DFT results

[PET-OMat-S (machine-learned potential)] C15 LaMg2 (space group Fd-3m): volume = 28 Å³ per atom; vs observed: volume 28.49 Å³/atom (295 K, diffraction)
[PBEsol] rock-salt NaF (space group Fm-3m), +2% uniaxial strain along [111] (remark: without LO-TO splitting): highest zone-center phonon = 240 cm⁻¹; vs observed: unstrained NaF (Fm-3m): highest zone-centre phonon 250.5 cm⁻¹
[PBEsol] magnesium germanium nitride (MgGeN2) (space group R3m, No. 160), -1.5% biaxial strain in the (0001) plane: volume = 12 Å³ per atom
[PBEsol] PtRu3 (space group P-6m2, No. 187): resistivity from phonons at 300 K (in the basal plane) = 8.623 μΩ cm, resistivity from phonons at 300 K (along c) = 16.52 μΩ cm, electron-phonon coupling constant λ = 0.385, electrons' mean free path at 300 K = 6.777 nm
[PBE] YTi3N4 (space group Pm-3m): bulk modulus = 230 GPa
[PET-OMAD-S (machine-learned potential)] zinc blende ZnS (space group F-43m, No. 216): longitudinal speed of sound in a polycrystal = 5.342 km/s, transverse speed of sound in a polycrystal = 2.812 km/s, elastic Debye temperature = 349.5 K; vs observed: longitudinal speed of sound 5.51 km/s (β), transverse speed of sound 2.78 km/s (from the shear modulus and density), Debye temperature 315 K (cubic, 300 K)
[BLYP] sodium hexafluoroantimonate (NaSbF6) (space group Fm-3m, No. 225): calculated smallest direct gap = 5.245 eV
[PBEsol] V2C (space group P-3m1): volume = 11 Å³ per atom; vs observed: V2C (Pbcn): volume 10.99 Å³/atom (diffraction)